rutile-type SiO₂(001) surface, 9.4-Å-thick slab; LAK; computed electronic band gap 3.3 eV [observed: bulk SiO2 (P42/mnm): optical gap 8.75 eV (single crystal, 290 K, optical absorption threshold)]
In4GaAlAsP5 [Cm]; PET-OMAD-S (machine-learned potential); Voigt–Reuss–Hill shear modulus 32.80 GPa; polycrystalline Young's modulus (Hill) 84.71 GPa; highest Gamma-point phonon wavenumber of the calculated cell 386.3 cm^-1; mixing enthalpy with respect to Cm In₄GaAlAs₆ and Cm In₄GaAlP₆ 6.056 meV atom⁻¹; Voigt-Reuss-Hill Poisson ratio ν_VRH 0.291; estimated Vickers hardness (empirical correlation) 4.953 GPa
ordered Si₀.₅Sn₀.₂₅Ge₀.₂₅ [P31m, No. 157]; PET-MAD-S 1.6 (machine-learned potential); C44 32.41 GPa; Voigt-Reuss-Hill Poisson ratio ν_VRH 0.254; estimated Vickers hardness (empirical correlation) 6.030 GPa; polycrystalline longitudinal sound velocity 5.341 km s⁻¹; polycrystalline transverse sound velocity 3.067 km s⁻¹; elastic Debye temperature θD 350.6 K
In₆TeS₅, 2D form; RPBE (remark: doubtful: it includes the strain energy of another functional's geometry); mixing enthalpy ΔH_mix with respect to InTe and InS in the same 2D structure 7.785 meV atom⁻¹
wurtzite Si₀.₅Ge₀.₅(101̄0) surface, H-passivated thin film, t = 10.3 Å; PBE0@PBE; computed smallest direct gap 2.070 eV
cobalt nickel silicide (CoNi₃Si₈) [Cmmm, No. 65], neutral Si-site vacancy (V_Si) (next to 4 Ni), 24-atom cell, μi = μi(pure element); r2SCAN meta-GGA; E_form 1.4 eV
epsilon-Cu₃Sb(100) surface, 8.6-Å-thick slab; PBE+D4; E_vac − EF 4.3 eV
ZnHgTi2O4Cl4, sheet; HSE06 hybrid DFT (remark: doubtful); IP 8.4 eV
TaNbCN [P3m1, No. 156]; DFT (PBE); formation enthalpy -0.7 eV/atom
CoCu intermetallic [P6̄m2, No. 187], (112̄0)-oriented surface, 6.1-Å-thick slab; DFT (PBEsol); γ_surf 2.3 J/m2
platinum telluride (PtTe₂), P incorporated on the Te sublattice (P_Te) in a sheet, 12.5% P-doped; r2SCAN meta-GGA; computed occupied-unoccupied gap 0.016 eV
Sb₂Se₃, 2D form; HSE06@PBE; electron affinity (EA) 4.1 eV
ordered In₀.₅Al₀.₅Te [P6̄m2, No. 187]; PBE+D3(BJ); C33 31.67 GPa; C44 11.18 GPa; highest Gamma-point phonon wavenumber of the calculated cell 428.2 cm^-1; Voigt-Reuss-Hill Poisson ratio ν_VRH 0.243
tin copper oxide (Sn₃CuO₄) [P4mm, No. 99], In incorporated on the Cu sublattice (In_Cu), 1/4 substitution; SevenNet-l3i5 (machine-learned potential) (remark: doubtful: it includes the strain energy of another functional's geometry); energy of substitution -1.2 eV
hafnium zirconium sulfide (Hf₂ZrS₆) [C2/m, No. 12], 2D form, 2L; PBE+D3(BJ); IP 6.3 eV
tin magnesium oxide (SnMgO₂) [Aem2, No. 39], 2D form, 1 layer thick; rev-vdW-DF2; energy of cleavage 0.4 J/m2
Pd₅Ni intermetallic [P3̄m1, No. 164], (101̄0)-oriented surface, 9.6-Å-thick slab; DFT (PBE); average nearest-neighbour interatomic distance 2.637 angstrom; geometric slab thickness excluding atomic radii 8.731 angstrom; minimum interatomic distance 2.514 angstrom
InAl4As4Sb [Imm2], (010) surface, 6.2 Å film; DFT-LDA; E_vac − EF 5.2 eV
FeTi₂S₂Se₂(001) surface [C2/m, No. 12], 5.2-Å-thick slab; DFT (PBEsol) (remark: doubtful); γ_surf 1.3 J/m2
1T-PtSe₂, 2D form, 2L; PBE+D3(BJ); energy of cleavage 0.7 J/m2
ruthenium nickel silicide (RuNi₂Si₆) [I4/mmm, No. 139], (100)-oriented surface, 7.8-Å-thick slab; PET-OMat-S (machine-learned potential); γ_surf 1.3 J/m2
manganese molybdenum nitride (MnMoN₂) [P6₃/mmc, No. 194]; DFT-LDA (remark: doubtful); spin polarization near the Fermi level -3.70 %
Bi5SbTe9 [Cm], sheet, 2 layers; PBE0@PBE; IP 5.5 eV
corundum-type In2O3 [R-3c], (0001) surface, 4.9 Å film; PBE0@PBE; computed electronic band gap 3.4 eV [observed: bulk In2O3 (corundum (α), R-3c): optical gap 3.7 eV]